Crystal & Symmetry & Theory & Volume [Å³/atom] & expt. \\
\hline
Ba$_{3}$CdNb$_{2}$O$_{9}$ & P-3m1, no. 164 & r2SCAN & 14.6 & - \\
Li$_{2}$NiTiO$_{4}$ & Imma, no. 74 & PBE & 9.0 & - \\
KYCu2P2 & P63/mmc & HSE06 & 20.4 & - \\
LiSn$_{4}$S$_{8}$ & P-3m1, no. 164 & r2SCAN & 23.6 & - \\
Mg$_{2}$Ni$_{3}$O$_{5}$ & C2/m, no. 12 & r2SCAN & 9.1 & - \\
CaTbMg$_{2}$ & Fm-3m, no. 225 & PBE & 29.2 & - \\
K2Te7 & R-3 & r2SCAN+rVV10 & 34.9 & - \\
Sr$_{2}$CaMgSi$_{2}$ & P2$_{1}$/m, no. 11 & r2SCAN & 27.9 & - \\
HgMoO$_{4}$ & I4$_{1}$/a, no. 88 & HSEsol & 12.6 & HgMoO4 (C2/c): volume = 13.58 Å³/atom (diffraction) \\
CsCuSe & Cmcm, no. 63 & r2SCAN & 34.7 & - \\
Zr$_{2}$V$_{3}$Fe & R-3m, no. 166 & r2SCAN & 16.1 & - \\
KAg(OH)$_{2}$ & C2/m, no. 12 & HSE06 & 15.2 & - \\